At the GGA-PBEsol level, ZrTiSi4 (Pmma) shows a volume per atom of 15.1 A^3/atom. Experimentally, KAuSe2 (P4/mbm) has a volume of 27.16 Å³/atom (diffraction). According to HSE, KAuSe2 (P4/mbm) has a volume per atom of 28.7 A^3/atom. According to r2SCAN+D3(BJ), CdAs2 (P4_12_12) has a volume per atom of 26.9 A^3/atom. According to GGA-PBEsol, Zr2RuPd (P4/mmm) has a volume per atom of 17.5 A^3/atom. According to PET-OMat-S (machine-learned potential), HfTaNb (Cm) has a volume per atom of 19.5 A^3/atom. In experiments on AgSbTe2 (P4/mmm), the volume is 27.91 Å³/atom (293 K, diffraction). According to GAM, AgSbTe2 (C2/m) has a volume per atom of 31.9 A^3/atom. At the GGA-PBEsol level, MgZnS2 (Cm) shows a volume per atom of 20.9 A^3/atom. At the r²SCAN level, WTiO4 (P2_12_12) shows a volume per atom of 10.8 A^3/atom. According to r²SCAN, Cu2GeTeSe2 (Cmc2_1) has a volume per atom of 23.2 A^3/atom. When Fe2O3 (R-3c) is measured, the volume is 10.06 Å³/atom (diffraction). At the PET-OMat-S (machine-learned potential) level, hematite (Fe2O3) shows a volume per atom of 10.6 A^3/atom. At the HSE level, LaCsSeTe (R3m) shows a volume per atom of 39.8 A^3/atom. At the MS-PBEl level, Pb2CdTeSe2 (C2) shows a volume per atom of 29.2 A^3/atom. At the GGA-PBEsol level, Tl2CO3 (C2/m) shows a volume per atom of 17.8 A^3/atom. At the GGA-PBEsol level, Y5NiAu4 (P4/mmm) shows a volume per atom of 21.7 A^3/atom. In experiments on In2Te3 (F-43m), the volume is 35.18 Å³/atom (diffraction). At the rev-vdW-DF2 level, Bi2Te3-type In2Te3 shows a volume per atom of 30.8 A^3/atom. At the MACE-MPA-0 (machine-learned potential) level, NaLaSn2O6 (P4/mmm) shows a volume per atom of 13.6 A^3/atom.